First-principles data

SnC8Si [P1] (P1 order with 80% unlike pairs) was studied in r2SCAN (remark: doubtful: it includes the strain energy of another functional's geometry), where its ΔE$_f$ equals 0.79 eV per atom. Within r2SCAN+D4, In$_3$GaAs$_3$Bi [Amm2, no. 38] is found to have a G$_{Hill}$ of 24.64 GPa, a VRH Young's modulus of 63.93 GPa, a Poisson's ratio from the Hill-averaged bulk and shear moduli of 0.297, a longitudinal acoustic velocity (polycrystalline average) of 3.755 km/s, a v$_t$ (polycrystal) of 2.018 km/s and a Debye temperature from elastic wave velocities of 218.1 K. Within PBEsol, GeHf$_2$O$_6$ [C222, no. 21] is found to have a volume per atom of 21.7 Å^3/atom. HfAu2 [I4/mmm] was studied in PBEsol, where its DOS within ~0.2 eV of E$_F$ equals 0.478 states/eV per atom, its ⟨v$_F$⟩ equals 3.095 10⁵ m/s, its unscreened plasma energy averaged over polarisation directions equals 2.956 eV, its basal-plane Drude plasma energy ħω_p equals 3.113 eV, its c-axis Drude plasma frequency equals 2.615 eV and its (ρλ)_avg over directions equals 22.32 10⁻¹⁶ Ω m². ordered Cd$_{0.5}$Zn$_{0.5}$Te [P3m1, no. 156] (biaxial ε$_∥$ = -1.6%, (0001) plane) was studied in PBE, where its lattice parameter a equals 4.437 angstrom, its length of lattice vector c equals 7.529 angstrom, its ρ equals 5.602 g cm⁻³, its average nearest-neighbor distance equals 2.715 angstrom, its shortest Te–X distance (X in the first shell) equals 2.676 angstrom and its longest Te bond length in the first coordination shell equals 2.847 angstrom. Within SevenNet-l3i5 (machine-learned potential), Ge2SeSO6 [Pm, No. 6] (remark: doubtful: it relaxed to a cell whose proportions differ from the given one's by over 8%) is found to have a G$_{Hill}$ of 4.16 GPa, a VRH Young's modulus of 10.86 GPa, a Poisson's ratio from the Hill-averaged bulk and shear moduli of 0.305, a longitudinal acoustic velocity (polycrystalline average) of 2.233 km/s, a v$_t$ (polycrystal) of 1.182 km/s and a Debye temperature from elastic wave velocities of 145.8 K. Within PW91, Hf2ZrTiO8 [P-42m] (-2.4% biaxial strain in the (001) plane) is found to have a m$_e$* of 2.15 m₀. sodium tungsten nitride (Na$_3$WN$_3$) [Cc, no. 9] (biaxial ε$_∥$ = +0.5%, (010) plane) was studied in PBE, where its lattice parameter a equals 13.91 angstrom, its cell parameter along the b axis equals 11.07 angstrom, its length of lattice vector c equals 6.463 angstrom, its ρ equals 4.423 g cm⁻³, its average nearest-neighbor distance equals 2.109 angstrom and its shortest Na–X distance (X in the first shell) equals 2.365 angstrom. Experimentally, Na3WN3 (Cc) has a = 13.81, b = 10.983, c = 6.395 Å (diffraction, on the paper's own axes). L12-ordered Fe$_3$Au was studied in PBEsol, where its ΔE$_f$ equals 0.15 eV per atom. Within MACE-MPA-0 (machine-learned potential), ordered InP$_{0.25}$Sb$_{0.75}$ [Pmm2, no. 25] (+1.2% [001] uniaxial strain) is found to have a strain-induced change in total energy of 0.435 meV/atom and a uniaxial stress (tension positive) of 0.353 GPa. ordered AlTe$_{0.25}$Se$_{0.25}$S$_{0.5}$ [P3m1, no. 156] was studied in PBE+D3(BJ), where its elastic stiffness c13 equals 9.58 GPa, its elastic stiffness c33 equals 35.38 GPa and its elastic stiffness c44 equals 9.48 GPa. CsLuC2O6 [C2/c] was studied in HSE06@PBE, where its theoretical VBM–CBM gap equals 6.55 eV. Within PBE, TaNbC2 [P4/mmm] is found to have a volume per atom of 11.2 Å^3/atom. Within PBEsol, Cs2TeCl3I3 [R3m] is found to have a lattice parameter a of 8.020 angstrom, a length of lattice vector c of 18.93 angstrom, a ρ of 4.161 g cm⁻³ and an average nearest-neighbor distance of 2.957 angstrom. iron cobalt nickel boride (FeCoNi$_2$B$_4$) [Pm, no. 6] was studied in PBE, where its ΔE$_f$ equals -0.34 eV per atom. Within r2SCAN, strontium copper vanadium fluoride (SrCuVF$_6$) [P-31c, no. 163] is found to have a maximum spin magnetic moment on a single atom of 2.010 Bohr magnetons.